First-principles data

| Compound | Symmetry | Case | lab value | Functional | Result |
|---|---|---|---|---|---|
| BaSc4O7 | Pmmn, No. 59 | - | - | SG4 | computed min. direct gap 4.218 eV |
| Nb4W2Si3Ge | Amm2, No. 38 | - | - | HSE | computed bandgap energy 0.00 eV |
| YZr2Co4Zn | R-3m, No. 166 | - | - | GGA-PBEsol | computed bandgap energy 0.00 eV |
| CaLaFe4Ge4 | P4/mmm, No. 123 | on the lattice of CaLaRu4Ge4 | - | r²SCAN | density of electronic states g(E) within roughly 0.2 eV on either side of the Fermi level 0.677 states/eV per atom |
| BaCaZn2 | R3m | - | - | r²SCAN | volume 33.6 A^3/atom |
| Y4NO3 | Pm-3m | - | - | GAM | density of electronic states g(E) within roughly 0.2 eV on either side of the Fermi level 0.346 states/eV per atom; Hill shear modulus 85.70 GPa; modulus of elasticity (Hill average) 212.2 GPa; elastic stiffness constant C11 273.5 GPa; elastic stiffness constant C12 65.78 GPa; elastic stiffness constant C44 75.36 GPa |
| GaBr2 | C2/m | - | - | rev-vdW-DF2 | volume 32.2 A^3/atom |
| EuCuSF | P4/nmm, No. 129 | +2% uniaxial strain along [001] | unstrained EuCuSF (P4/nmm): volume = 16.85 Å³/atom (diffraction) | r²SCAN | volume 16.4 A^3/atom |